Calculated properties

NiMnO(SO4) (space group Imma) by r2SCAN meta-GGA => average volume per atom 11.5 Å3/atom
silver bismuth sulfide (AgBiS2) (space group P3121, no. 152) by r²SCAN+rVV10 => magnetization M 0.00 μ_B/atom
CaLi2SiSe4 (space group I-4, no. 82) by r²SCAN+rVV10 => average volume per atom 25.7 Å3/atom
chromium oxide (Cr2O3) (space group C2/c, no. 15) by r²SCAN+U => average volume per atom 10.1 Å3/atom [experiment: Cr2O3 (R-3c): volume 9.64 Å³/atom (diffraction)]